Relaxed structures from a DFT study of interstitial Co in Dy2O3 (Ia-3)

They can include metastable forms and reference structures, such as a clean host or a free molecule. Learned potentials proposed many of the starting structures, and made any amorphous part.

A periodic cell (CoDy64O96, charge -1), relaxed in r2SCAN:
161
Lattice="-10.5989 -10.5989 0 -10.5989 0 -10.5989 0 -10.5989 -10.5989" pbc="T T T"
O -12.13 -11.987 -20.194
O -14.863 -14.409 -19.827
O -17.268 -16.94 -19.691
Co -9.769 -10.596 -18.551
Dy -13.591 -15.893 -18.549
Dy -12.849 -10.599 -18.548
Dy -15.884 -13.237 -18.207
Dy -10.611 -7.916 -18.223
O -17.262 -14.841 -17.393
O -14.525 -11.636 -17.395
O -16.918 -19.681 -17.254
O -14.843 -17.391 -17.271
O -11.706 -12.16 -17.247
O -9.256 -9.403 -17.246
O -19.687 -17.222 -16.927
O -14.407 -14.53 -16.942
O -12.131 -9.21 -16.903
Dy -15.877 -21.192 -15.879
Dy -13.243 -18.201 -15.896
Dy -15.897 -15.899 -15.903
Dy -18.541 -13.585 -15.899
Dy -13.265 -12.919 -15.886
Dy -10.606 -10.612 -15.891
Dy -7.957 -8.264 -15.868
O -14.383 -19.82 -14.84
O -17.379 -17.257 -14.838
O -12.095 -14.537 -14.85
O -9.098 -11.975 -14.824
O -14.409 -9.213 -14.845
O -11.642 -17.397 -14.528
O -16.934 -14.4 -14.529
O -14.87 -12.079 -14.523
O -9.539 -9.103 -14.48
O -11.639 -6.787 -14.519
O -14.521 -16.939 -14.404
O -9.228 -14.857 -14.407
O -19.82 -14.845 -14.398
O -11.983 -11.667 -14.382
O -6.66 -9.548 -14.391
Dy -15.89 -18.545 -13.587
Dy -10.597 -13.25 -13.59
Dy -13.585 -10.595 -13.259
Dy -18.204 -15.898 -13.249
Dy -12.902 -15.898 -13.249
Dy -8.288 -10.598 -13.242
Dy -2.987 -10.602 -13.24
Dy -12.908 -5.299 -13.248
Dy -10.597 -18.545 -12.908
Dy -15.89 -13.25 -12.912
Dy -5.305 -13.251 -12.912
Dy -10.596 -7.952 -12.904
O -11.984 -20.128 -12.117
O -9.228 -16.939 -12.09
O -14.52 -14.857 -12.094
O -17.258 -11.648 -12.108
O -6.668 -11.647 -12.089
O -11.968 -9.556 -12.091
O -9.221 -6.352 -12.099
O -11.642 -14.398 -11.97
O -20.138 -12.095 -12.018
O -9.555 -12.097 -11.962
O -14.842 -9.1 -11.975
O -4.271 -9.117 -11.975
O -6.335 -6.796 -11.968
O -11.639 -3.811 -11.978
O -17.378 -14.539 -11.66
O -14.382 -11.976 -11.658
O -3.81 -11.983 -11.652
O -12.095 -17.259 -11.648
O -6.8 -14.527 -11.643
O -9.102 -9.23 -11.625
O -12.097 -6.673 -11.645
Dy -10.607 -21.185 -10.609
Dy -7.963 -18.228 -10.577
Dy -10.596 -15.895 -10.6
Dy -13.243 -13.594 -10.601
Dy -18.555 -12.932 -10.631
Dy -7.948 -12.903 -10.598
Dy -15.876 -10.603 -10.619
Dy -10.596 -10.601 -10.598
Dy -5.285 -10.609 -10.588
Dy -13.243 -8.291 -10.603
Dy -2.664 -8.278 -10.611
Dy -7.942 -7.611 -10.599
Dy -10.594 -5.307 -10.6
Dy -5.297 -5.298 -10.595
Dy -13.251 -3.004 -10.603
O -9.103 -14.513 -9.554
O -12.095 -11.973 -9.553
O -17.309 -9.204 -9.602
O -6.79 -9.23 -9.555
O -14.398 -6.67 -9.557
O -3.807 -6.667 -9.556
O -9.087 -3.973 -9.57
O -9.252 -1.192 -9.254
O -9.551 -17.354 -9.222
O -14.843 -14.405 -9.227
O -16.917 -12.116 -9.244
O -6.347 -12.099 -9.223
O -11.639 -9.102 -9.228
O -1.103 -9.039 -9.25
O -9.55 -6.814 -9.229
O -11.97 -14.851 -9.1
O -9.225 -11.639 -9.099
O -14.507 -9.558 -9.105
O -3.925 -9.56 -9.103
O -6.662 -6.355 -9.104
O -11.982 -4.283 -9.122
Dy -10.596 -13.245 -8.292
Dy -5.285 -7.96 -8.291
Dy -15.88 -7.94 -8.302
Dy -10.609 -2.679 -8.273
Dy -18.022 -10.6 -7.95
Dy -8.286 -5.311 -7.954
Dy -8.286 -15.885 -7.945
Dy -12.899 -10.598 -7.949
Dy -7.602 -10.598 -7.949
Dy -2.992 -5.304 -7.949
Dy -10.596 -7.951 -7.607
Dy -5.281 -2.659 -7.596
O -14.507 -11.639 -6.793
O -9.225 -9.557 -6.801
O -11.97 -6.345 -6.799
O -1.384 -6.314 -6.776
O -6.669 -4.257 -6.805
O -9.551 -14.382 -6.669
O -11.639 -12.094 -6.67
O -6.347 -9.097 -6.676
O -4.264 -6.788 -6.67
O -9.551 -3.842 -6.677
O -6.79 -11.966 -6.344
O -12.095 -9.224 -6.346
O -9.103 -6.683 -6.345
O -3.8 -3.928 -6.342
O -6.711 -1.394 -6.297
Dy -10.595 -15.889 -5.298
Dy -13.244 -12.905 -5.296
Dy -10.597 -10.595 -5.301
Dy -5.285 -10.587 -5.311
Dy -7.948 -8.293 -5.301
Dy -2.652 -7.594 -5.295
Dy -10.596 -5.301 -5.299
Dy -5.309 -5.292 -5.295
Dy -7.962 -2.969 -5.322
O -9.102 -11.966 -4.274
O -6.8 -6.67 -4.255
O -1.499 -3.925 -4.253
O -9.556 -9.099 -3.937
O -6.357 -3.797 -3.933
O -4.244 -1.498 -3.924
O -11.968 -11.64 -3.807
O -6.669 -9.549 -3.81
O -3.939 -6.335 -3.796
Dy -10.596 -13.244 -2.995
Dy -5.305 -7.946 -2.986
Dy -8.288 -10.599 -2.657
Dy -7.611 -5.299 -2.65
O -3.939 -4.263 -1.504
O -6.357 -6.801 -1.366
O -9.099 -9.221 -1.076
Dy -5.31 -5.306 -0.004

A periodic cell (CoDy64O96, atomic moments summing to 1 μB), relaxed in r2SCAN:
161
Lattice="-10.5989 -10.5989 0 -10.5989 0 -10.5989 0 -10.5989 -10.5989" pbc="T T T"
O -12.097 -11.976 -20.152
O -14.856 -14.404 -19.826
O -17.27 -16.942 -19.699
Co -9.871 -10.597 -18.55
Dy -13.598 -15.904 -18.548
Dy -12.917 -10.599 -18.549
Dy -15.9 -13.245 -18.207
Dy -10.626 -7.866 -18.235
O -17.268 -14.847 -17.392
O -14.54 -11.644 -17.392
O -16.923 -19.692 -17.262
O -14.853 -17.392 -17.27
O -11.696 -12.14 -17.254
O -9.25 -9.435 -17.301
O -19.698 -17.235 -16.939
O -14.409 -14.531 -16.945
O -12.098 -9.223 -16.945
Dy -13.249 -18.206 -15.901
Dy -15.9 -15.897 -15.899
Dy -18.545 -13.584 -15.898
Dy -13.267 -12.924 -15.889
Dy -5.279 -10.599 -15.873
Dy -7.95 -8.265 -15.875
Dy -10.623 -10.622 -15.837
O -12.092 -14.537 -14.851
O -14.401 -9.224 -14.854
O -14.392 -19.822 -14.844
O -17.391 -17.263 -14.846
O -9.105 -11.975 -14.829
O -11.649 -17.397 -14.529
O -16.94 -14.402 -14.527
O -14.865 -12.088 -14.524
O -9.546 -9.104 -14.504
O -11.639 -6.793 -14.527
O -14.526 -16.941 -14.404
O -9.224 -14.855 -14.404
O -19.821 -14.847 -14.398
O -11.981 -11.668 -14.38
O -6.668 -9.546 -14.398
Dy -15.894 -18.545 -13.587
Dy -10.596 -13.262 -13.579
Dy -13.591 -10.598 -13.252
Dy -18.205 -15.898 -13.249
Dy -12.91 -15.898 -13.249
Dy -8.285 -10.6 -13.239
Dy -2.992 -10.6 -13.247
Dy -12.905 -5.299 -13.249
Dy -10.596 -18.535 -12.919
Dy -15.894 -13.252 -12.911
Dy -5.299 -13.252 -12.908
Dy -10.598 -7.952 -12.905
O -11.981 -20.129 -12.119
O -9.224 -16.942 -12.094
O -14.526 -14.855 -12.094
O -17.267 -11.652 -12.101
O -6.668 -11.648 -12.095
O -11.969 -9.558 -12.099
O -9.222 -6.351 -12.1
O -11.649 -14.4 -11.969
O -20.145 -12.094 -11.995
O -9.553 -12.099 -11.966
O -14.842 -9.101 -11.978
O -4.266 -9.11 -11.974
O -6.341 -6.796 -11.971
O -11.639 -3.806 -11.972
O -17.39 -14.534 -11.652
O -14.392 -11.975 -11.654
O -12.092 -17.26 -11.648
O -6.796 -14.526 -11.645
O -3.801 -11.974 -11.644
O -9.102 -9.231 -11.637
O -12.096 -6.676 -11.649
Dy -7.96 -18.22 -10.585
Dy -10.593 -15.885 -10.608
Dy -13.249 -13.591 -10.597
Dy -18.549 -12.933 -10.624
Dy -7.947 -12.905 -10.598
Dy -15.877 -10.599 -10.625
Dy -10.598 -10.602 -10.6
Dy -5.299 -10.603 -10.597
Dy -13.239 -8.294 -10.601
Dy -2.668 -8.274 -10.61
Dy -7.946 -7.613 -10.601
Dy -10.597 -5.315 -10.606
Dy -5.3 -5.301 -10.599
Dy -13.248 -2.994 -10.601
O -9.102 -14.513 -9.554
O -12.095 -11.972 -9.554
O -17.33 -9.211 -9.586
O -6.798 -9.231 -9.555
O -14.4 -6.672 -9.561
O -3.81 -6.667 -9.554
O -9.1 -3.961 -9.559
O -9.553 -17.353 -9.23
O -14.852 -14.405 -9.228
O -16.923 -12.105 -9.236
O -6.347 -12.095 -9.226
O -11.64 -9.106 -9.228
O -1.095 -9.06 -9.244
O -9.551 -6.81 -9.229
O -9.249 -1.162 -9.199
O -11.971 -14.855 -9.104
O -9.228 -11.642 -9.102
O -14.516 -9.558 -9.108
O -3.941 -9.554 -9.107
O -6.669 -6.351 -9.106
O -11.985 -4.288 -9.117
Dy -10.599 -13.246 -8.292
Dy -5.301 -7.953 -8.291
Dy -15.877 -7.935 -8.304
Dy -10.625 -2.732 -8.263
Dy -8.284 -15.879 -7.95
Dy -2.999 -5.295 -7.95
Dy -18.017 -10.599 -7.95
Dy -12.903 -10.599 -7.95
Dy -7.611 -10.599 -7.95
Dy -8.283 -5.318 -7.949
Dy -10.599 -7.951 -7.608
Dy -5.278 -2.664 -7.595
O -14.516 -11.64 -6.791
O -9.228 -9.556 -6.798
O -11.971 -6.342 -6.795
O -1.387 -6.31 -6.782
O -6.671 -4.256 -6.799
O -9.551 -14.387 -6.67
O -11.64 -12.092 -6.672
O -6.347 -9.102 -6.674
O -4.257 -6.794 -6.672
O -9.553 -3.844 -6.669
O -6.798 -11.967 -6.345
O -12.095 -9.226 -6.345
O -9.102 -6.684 -6.345
O -3.801 -3.927 -6.339
O -6.731 -1.388 -6.313
Dy -10.597 -15.883 -5.293
Dy -13.24 -12.904 -5.298
Dy -10.598 -10.595 -5.3
Dy -5.299 -10.595 -5.303
Dy -7.947 -8.293 -5.301
Dy -2.649 -7.605 -5.298
Dy -10.593 -5.312 -5.292
Dy -5.304 -5.3 -5.296
Dy -7.959 -2.978 -5.314
O -9.102 -11.967 -4.263
O -6.796 -6.673 -4.254
O -1.497 -3.923 -4.25
O -9.552 -9.099 -3.934
O -6.352 -3.797 -3.932
O -4.244 -1.498 -3.922
O -11.968 -11.64 -3.801
O -6.668 -9.55 -3.805
O -3.928 -6.342 -3.802
Dy -10.598 -13.246 -2.995
Dy -5.299 -7.946 -2.991
Dy -8.285 -10.598 -2.66
Dy -7.607 -5.3 -2.65
O -3.929 -4.258 -1.498
O -6.352 -6.802 -1.368
O -9.106 -9.223 -1.071
Dy -10.623 -10.577 -0.064
Dy -5.305 -5.3 -0.004

A periodic cell (CoDy64O96, charge +2, atomic moments summing to 2.9 μB), relaxed in r2SCAN:
161
Lattice="-10.5989 -10.5989 0 -10.5989 0 -10.5989 0 -10.5989 -10.5989" pbc="T T T"
O -12.092 -11.965 -20.15
O -14.848 -14.398 -19.824
O -17.265 -16.945 -19.708
Dy -13.602 -15.895 -18.563
Dy -12.908 -10.592 -18.55
Dy -15.899 -13.249 -18.201
Dy -10.594 -7.951 -18.206
O -17.263 -14.853 -17.394
O -14.519 -11.644 -17.388
O -9.232 -9.57 -17.382
O -16.945 -19.697 -17.278
O -14.849 -17.395 -17.274
O -11.631 -12.098 -17.257
O -19.703 -17.274 -16.945
O -14.382 -14.529 -16.937
O -12.099 -9.232 -16.935
Dy -10.78 -15.849 -15.966
Dy -13.267 -18.226 -15.907
Dy -21.195 -15.9 -15.9
Dy -15.9 -15.9 -15.895
Dy -18.547 -13.591 -15.897
Dy -13.261 -12.892 -15.899
Dy -15.882 -10.613 -15.899
Dy -10.621 -10.571 -15.882
Dy -7.949 -8.289 -15.897
O -14.397 -19.831 -14.859
O -17.392 -17.274 -14.85
O -12.096 -14.51 -14.84
O -9.131 -11.954 -14.809
O -14.4 -9.234 -14.838
O -11.646 -17.371 -14.562
O -9.142 -15.002 -14.562
O -16.943 -14.405 -14.524
O -14.849 -12.094 -14.521
O -9.551 -9.098 -14.517
O -11.647 -6.797 -14.521
O -14.522 -16.954 -14.402
O -19.832 -14.853 -14.399
O -11.961 -11.668 -14.368
O -6.666 -9.57 -14.412
Dy -15.902 -18.55 -13.589
Dy -10.609 -13.246 -13.584
Dy -18.211 -15.898 -13.25
Dy -12.918 -15.907 -13.235
Dy -13.585 -10.609 -13.234
Dy -8.285 -10.575 -13.222
Dy -2.989 -10.593 -13.244
Dy -12.894 -5.296 -13.231
Dy -10.599 -18.533 -12.92
Dy -15.901 -13.251 -12.909
Dy -5.296 -13.221 -12.896
Dy -10.6 -7.948 -12.904
O -11.969 -20.138 -12.106
O -9.227 -16.916 -12.079
O -14.52 -14.85 -12.095
O -17.269 -11.636 -12.099
O -6.672 -11.634 -12.08
O -11.974 -9.552 -12.089
O -9.232 -6.346 -12.086
O -11.634 -14.403 -11.978
O -20.159 -12.083 -11.98
O -9.554 -12.107 -11.974
O -14.861 -9.104 -11.971
O -4.25 -9.101 -11.97
O -6.345 -6.802 -11.973
O -11.649 -3.799 -11.97
O -12.097 -17.27 -11.653
O -17.391 -14.525 -11.64
O -6.776 -14.503 -11.598
O -14.403 -11.973 -11.638
O -3.805 -11.966 -11.645
O -9.104 -9.227 -11.632
O -12.097 -6.672 -11.636
Dy -10.603 -21.183 -10.606
Dy -7.956 -18.214 -10.582
Dy -15.886 -15.901 -10.618
Dy -10.61 -15.901 -10.578
Dy -13.248 -13.589 -10.598
Dy -18.546 -12.89 -10.621
Dy -7.95 -12.89 -10.574
Dy -15.892 -10.611 -10.591
Dy -10.604 -10.611 -10.605
Dy -5.294 -10.584 -10.59
Dy -13.248 -8.294 -10.598
Dy -2.649 -8.287 -10.598
Dy -7.942 -7.615 -10.614
Dy -15.872 -5.295 -10.576
Dy -10.624 -5.295 -10.619
Dy -13.248 -2.98 -10.598
O -9.105 -14.525 -9.556
O -12.093 -11.973 -9.558
O -17.392 -9.228 -9.564
O -14.399 -6.672 -9.559
O -9.121 -3.904 -9.597
O -6.786 -9.21 -9.543
O -3.801 -6.671 -9.543
O -9.552 -17.401 -9.223
O -14.862 -14.403 -9.218
O -16.943 -12.108 -9.222
O -6.337 -12.083 -9.216
O -11.635 -9.104 -9.225
O -1.048 -9.101 -9.226
O -9.552 -6.787 -9.217
O -11.976 -14.85 -9.101
O -9.227 -11.636 -9.097
O -14.523 -9.552 -9.107
O -3.928 -9.539 -9.089
O -6.67 -6.316 -9.116
O -11.965 -4.245 -9.091
O -9.225 -1.035 -9.116
Dy -10.595 -13.251 -8.287
Dy -15.896 -7.947 -8.292
Dy -5.298 -7.934 -8.276
Dy -10.602 -2.622 -8.3
Dy -8.317 -5.277 -8.103
Dy -18.211 -10.575 -7.974
Dy -12.911 -10.609 -7.962
Dy -7.594 -10.605 -7.957
Dy -2.979 -5.309 -7.961
Dy -8.285 -15.898 -7.946
Dy -10.614 -7.983 -7.631
Dy -5.289 -2.648 -7.612
O -14.535 -11.668 -6.827
O -9.222 -9.54 -6.793
O -11.975 -6.372 -6.842
O -1.375 -6.355 -6.794
O -9.553 -14.405 -6.671
O -11.647 -12.094 -6.675
O -6.332 -9.118 -6.669
O -9.497 -3.794 -6.672
O -4.251 -6.773 -6.634
O -6.757 -4.403 -6.633
O -12.096 -9.234 -6.358
O -3.802 -3.912 -6.356
O -6.766 -1.355 -6.387
O -6.791 -11.968 -6.338
O -9.046 -6.628 -6.306
Dy -13.235 -12.892 -5.297
Dy -15.875 -10.571 -5.313
Dy -10.614 -10.613 -5.297
Dy -7.949 -8.411 -5.298
Dy -2.63 -7.627 -5.289
Co -7.948 -5.401 -5.298
Dy -7.949 -2.789 -5.299
Dy -5.118 -5.25 -5.23
O -9.106 -11.968 -4.259
O -6.85 -6.629 -4.289
O -1.516 -3.93 -4.259
O -9.565 -9.118 -3.928
O -6.401 -3.795 -3.925
O -4.266 -1.499 -3.939
O -11.977 -11.644 -3.808
O -6.675 -9.54 -3.804
O -3.922 -6.372 -3.755
Dy -10.598 -13.249 -2.995
Dy -5.283 -7.982 -2.966
Dy -8.303 -10.606 -2.64
Dy -7.58 -5.276 -2.494
O -3.933 -4.246 -1.507
O -6.345 -6.787 -1.38
O -9.112 -9.21 -1.054

A periodic cell (CoDy32O48, charge +1, atomic moments summing to 2 μB), relaxed in r2SCAN with forces of up to 0.10 eV/Å left:
81
Lattice="0 0 -10.5989 0 10.5989 0 10.5989 0 0" pbc="T T T"
Dy 5.285 0.013 -10.577
Dy 10.594 0.011 -10.577
Dy 7.938 2.316 -10.558
Dy 5.283 5.302 -10.571
Dy 10.575 5.317 -10.592
Dy 7.929 7.617 -10.574
Dy 2.645 8.303 -10.565
Dy 2.628 2.986 -10.48
O 1.471 6.687 -9.555
O 3.788 1.373 -9.509
O 6.778 3.935 -9.53
O 9.104 9.245 -9.548
O 9.555 1.507 -9.207
O 1.004 3.838 -9.207
O 6.313 6.795 -9.208
O 4.245 9.118 -9.197
O 6.662 1.054 -9.082
O 3.912 4.263 -9.069
O 9.212 6.345 -9.099
O 1.363 9.566 -9.084
Dy 5.298 2.657 -8.265
Dy 10.579 7.964 -8.277
Dy 8.283 0.013 -7.929
Dy 2.285 5.337 -7.936
Dy 7.581 5.32 -7.928
Dy 2.981 10.594 -7.923
Dy 10.567 2.677 -7.591
Dy 5.287 7.966 -7.579
O 1.353 1.069 -6.788
O 9.2 4.278 -6.775
O 3.901 6.366 -6.774
O 6.654 9.584 -6.759
O 4.26 1.495 -6.652
O 1.022 6.812 -6.659
O 6.308 3.827 -6.648
O 9.552 9.136 -6.649
O 9.087 1.396 -6.328
O 1.48 3.959 -6.349
O 6.762 6.686 -6.307
O 3.795 9.245 -6.305
Dy 2.637 2.347 -5.38
Dy 5.29 0.016 -5.266
Dy 10.58 0.029 -5.286
Dy 7.926 3.013 -5.3
Dy 5.268 5.324 -5.281
Dy 10.58 5.316 -5.279
Dy 2.621 7.629 -5.293
Dy 7.934 8.316 -5.282
O 1.461 9.244 -4.258
O 6.793 1.386 -4.227
O 9.086 6.696 -4.24
O 3.732 3.923 -4.14
O 1.117 1.568 -3.888
O 9.511 3.819 -3.921
O 4.23 6.825 -3.909
O 6.332 9.12 -3.899
O 6.654 4.295 -3.801
O 1.34 6.383 -3.783
O 9.212 9.589 -3.789
O 3.892 1.151 -3.733
Dy 10.564 7.972 -2.978
Dy 5.382 2.671 -2.95
Dy 7.595 0.001 -2.619
Co 2.63 2.671 -2.635
Dy 8.27 5.33 -2.639
Dy 2.953 5.417 -2.622
Dy 2.313 10.517 -2.636
Dy 10.48 2.659 -2.308
Dy 5.301 7.961 -2.28
O 9.208 1.037 -1.457
O 1.376 4.176 -1.531
O 6.652 6.342 -1.469
O 3.924 9.549 -1.477
O 4.15 3.767 -1.371
O 9.531 6.813 -1.359
O 6.352 1.513 -1.337
O 1.035 9.107 -1.349
O 1.532 1.408 -1.115
O 9.071 3.946 -1.031
O 3.806 6.689 -1.001
O 6.779 9.234 -1.019

A periodic cell (CoDy32O48, charge +3), relaxed in HSE06:
81
Lattice="0 0 -10.5989 0 10.5989 0 10.5989 0 0" pbc="T T T"
Dy 2.658 2.991 -10.596
Dy 5.3 10.596 -10.596
O 3.805 1.383 -9.564
O 6.765 3.953 -9.608
O 1.493 6.668 -9.527
O 4.197 9.085 -9.258
O 8.847 9.131 -9.284
O 9.528 1.49 -9.229
O 1.054 3.791 -9.216
O 6.639 1.1 -9.087
O 3.931 4.3 -9.124
O 6.613 7.049 -9.131
O 1.346 9.607 -9.13
O 9.132 6.612 -8.844
Dy 5.259 2.677 -8.295
Dy 0.173 7.977 -8.227
Dy 2.983 0.028 -7.971
Dy 7.67 5.124 -7.978
Dy 8.228 0.174 -7.919
Dy 2.314 5.269 -7.926
Co 7.949 7.948 -7.948
Dy 5.126 7.92 -7.669
Dy 0.039 2.62 -7.603
O 6.766 9.285 -7.049
O 1.367 0.997 -6.773
O 9.258 4.197 -6.81
O 3.953 6.289 -6.768
O 9.286 8.849 -6.764
O 4.245 1.506 -6.682
O 6.369 3.806 -6.668
O 1.102 6.811 -6.639
O 7.048 6.763 -6.61
O 3.806 9.228 -6.371
O 9.133 1.344 -6.288
O 1.494 3.913 -6.333
Dy 5.25 0.02 -5.297
Dy 2.64 2.304 -5.301
Dy 7.97 2.982 -5.273
Dy 5.298 5.253 -5.279
Dy 10.597 5.301 -5.302
Dy 2.678 7.601 -5.258
Dy 0.02 10.596 -5.251
Dy 7.92 8.227 -5.125
O 6.774 1.367 -4.301
O 3.835 3.931 -4.281
O 9.086 6.638 -4.197
O 1.508 9.214 -4.245
O 6.289 9.131 -3.954
O 1.018 1.463 -3.931
O 9.563 3.804 -3.915
O 4.302 6.774 -3.931
O 3.932 1.017 -3.833
O 6.682 4.245 -3.792
O 1.384 6.333 -3.804
O 9.228 9.527 -3.806
Dy 5.301 2.639 -2.993
Dy 0.026 7.926 -2.984
Dy 7.602 0.038 -2.678
Dy 2.994 5.301 -2.66
Dy 8.295 5.259 -2.62
Dy 2.305 10.594 -2.64
Dy 10.596 2.658 -2.304
Dy 5.272 7.971 -2.315
O 9.215 1.052 -1.506
O 1.368 4.28 -1.465
O 6.668 6.37 -1.492
O 3.915 9.562 -1.494
O 6.334 1.494 -1.383
O 4.28 3.833 -1.367
O 0.997 9.122 -1.368
O 9.608 6.765 -1.344
O 3.792 6.682 -1.053
O 6.812 9.258 -1.1
O 1.465 1.366 -1.019
O 9.123 3.931 -0.998
Dy 7.978 7.669 -0.173
Dy 0.003 0.047 -0.02
Dy 7.928 2.315 -0.025
Dy 0.047 5.277 -0.001
Dy 5.278 5.297 -0.049
Dy 2.62 8.296 -0.041

A periodic cell (CoDy32O48, charge +2, net moment 3 μB), relaxed in HSE06:
81
Lattice="0 0 -10.5989 0 10.5989 0 10.5989 0 0" pbc="T T T"
O 3.797 1.383 -9.586
O 6.79 3.925 -9.583
O 1.463 6.692 -9.635
O 9.088 9.227 -9.591
O 9.547 1.495 -9.257
O 6.323 6.794 -9.251
O 1.035 3.799 -9.245
O 3.922 4.279 -9.152
O 4.249 9.091 -9.242
O 6.658 1.057 -9.119
O 9.214 6.353 -9.115
O 1.358 9.571 -9.14
Dy 5.288 2.664 -8.308
Dy 10.586 7.973 -8.328
Dy 2.275 5.324 -8.134
Dy 2.986 0.013 -8.015
Dy 7.592 5.289 -8.009
Dy 8.271 10.588 -7.997
Dy 10.577 2.61 -7.661
Dy 5.289 7.937 -7.635
O 9.205 4.21 -6.88
O 6.65 9.52 -6.86
O 1.357 1.034 -6.815
O 4.25 1.484 -6.708
O 6.333 3.821 -6.666
O 3.827 6.18 -6.655
O 1.089 6.805 -6.705
O 9.549 9.095 -6.69
O 9.078 1.354 -6.381
O 6.806 6.68 -6.381
O 3.82 9.241 -6.414
O 1.537 3.967 -6.341
Dy 10.401 5.35 -5.414
Dy 5.325 0.011 -5.348
Dy 10.545 0.011 -5.312
Dy 2.636 2.184 -5.33
Dy 7.936 2.951 -5.33
Co 2.639 5.181 -5.328
Dy 2.634 7.809 -5.33
Dy 7.936 8.317 -5.33
Dy 5.472 5.351 -5.247
O 6.791 1.354 -4.28
O 3.737 3.964 -4.317
O 9.065 6.679 -4.279
O 1.451 9.242 -4.247
O 1.021 1.484 -3.953
O 9.538 3.822 -3.994
O 1.444 6.181 -4.005
O 4.181 6.8 -3.956
O 6.321 9.094 -3.971
O 3.914 1.033 -3.846
O 6.666 4.21 -3.781
O 9.22 9.52 -3.802
Dy 5.292 2.611 -3
Dy 10.581 7.936 -3.026
Dy 8.279 5.288 -2.652
Dy 7.598 10.589 -2.663
Dy 2.286 0.013 -2.645
Dy 2.996 5.322 -2.525
Dy 10.582 2.664 -2.352
Dy 5.284 7.973 -2.333
O 9.212 1.057 -1.541
O 1.349 4.278 -1.507
O 6.656 6.353 -1.546
O 3.914 9.571 -1.52
O 6.323 1.495 -1.403
O 4.237 3.799 -1.414
O 9.547 6.794 -1.409
O 1.022 9.091 -1.418
O 1.474 1.384 -1.074
O 9.081 3.924 -1.077
O 6.781 9.226 -1.071
O 3.808 6.692 -1.026
Dy 7.935 2.301 -0.031
Dy 2.636 2.973 -0.03
Dy 5.325 5.294 -0.035
Dy 10.545 5.294 -0.027
Dy 7.935 7.615 -0.031
Dy 2.636 8.324 -0.032
Dy 5.299 10.597 -0.013
Dy 10.571 10.597 -0.049

A periodic cell (CoDy32O48, charge +1, net moment 2 μB), relaxed in HSE06 with forces of up to 0.11 eV/Å left:
81
Lattice="0 0 -10.5989 0 10.5989 0 10.5989 0 0" pbc="T T T"
Dy 7.918 2.296 -10.598
Dy 2.631 2.981 -10.587
Dy 5.278 5.299 -10.585
Dy 10.583 5.282 -10.563
Dy 5.279 10.582 -10.585
Dy 10.56 10.587 -10.583
O 6.758 3.91 -9.564
O 3.781 1.361 -9.545
O 1.492 6.652 -9.529
O 9.028 9.194 -9.452
O 9.526 1.496 -9.214
O 1.03 3.783 -9.204
O 6.412 6.835 -9.193
O 4.211 9.083 -9.227
O 6.636 1.051 -9.084
O 3.909 4.257 -9.091
O 1.352 9.563 -9.105
O 9.19 6.416 -9.027
Dy 5.259 2.64 -8.281
Dy 0.079 7.943 -8.253
Dy 8.249 0.08 -7.922
Dy 7.608 5.184 -7.944
Dy 2.292 5.267 -7.922
Co 7.934 7.93 -7.928
Dy 2.965 10.597 -7.943
Dy 0.001 2.626 -7.587
Dy 5.182 7.923 -7.612
O 1.347 1.007 -6.773
O 9.222 4.213 -6.783
O 3.909 6.3 -6.762
O 6.668 9.452 -6.835
O 4.228 1.484 -6.663
O 6.332 3.769 -6.652
O 9.443 9.028 -6.673
O 1.048 6.783 -6.639
O 6.833 6.673 -6.419
O 9.101 1.353 -6.301
O 1.478 3.903 -6.32
O 3.766 9.212 -6.336
Dy 2.627 2.283 -5.278
Dy 7.94 2.969 -5.269
Dy 5.299 5.278 -5.282
Dy 10.578 5.282 -5.284
Dy 2.637 7.585 -5.262
Dy 5.273 10.583 -5.303
Dy 10.581 10.562 -5.277
Dy 7.917 8.253 -5.183
O 6.769 1.352 -4.259
O 3.8 3.915 -4.255
O 9.079 6.639 -4.215
O 1.479 9.202 -4.232
O 1.007 1.464 -3.915
O 9.541 3.784 -3.904
O 4.256 6.772 -3.914
O 6.296 9.105 -3.912
O 3.91 1.012 -3.802
O 6.658 4.231 -3.782
O 1.357 6.32 -3.785
O 9.209 9.529 -3.771
Dy 5.274 2.629 -2.981
Dy 10.592 7.921 -2.968
Dy 7.581 0.002 -2.639
Dy 2.975 5.278 -2.636
Dy 8.276 5.264 -2.626
Dy 2.281 10.588 -2.632
Dy 10.583 2.636 -2.284
Dy 5.266 7.944 -2.297
O 9.199 1.033 -1.484
O 1.347 4.254 -1.464
O 6.647 6.335 -1.494
O 3.899 9.544 -1.483
O 6.317 1.482 -1.363
O 4.25 3.803 -1.352
O 9.559 6.761 -1.353
O 1.004 9.091 -1.352
O 6.779 9.224 -1.051
O 1.46 1.351 -1.013
O 9.088 3.914 -1.008
O 3.781 6.661 -1.035
Dy 7.94 7.612 -0.08
Dy 2.624 8.279 -0.005
